Computed values

LDA predicts that wurtzite gallium monoarsenide has a V/N of 22.2 Å³ per atom. When GaAs (F-43m) is measured, the volume is 22.59 Å³/atom (diffraction).

r2SCAN+rVV10 gives CrTiCN in Cm (-1.5% biaxial strain in the (001) plane) a DOS within ~0.4 eV of E$_{F}$ of 0.170 states/eV per atom and a largest local spin magnetic moment μ$_{spin}$ of 2.240 μ_B.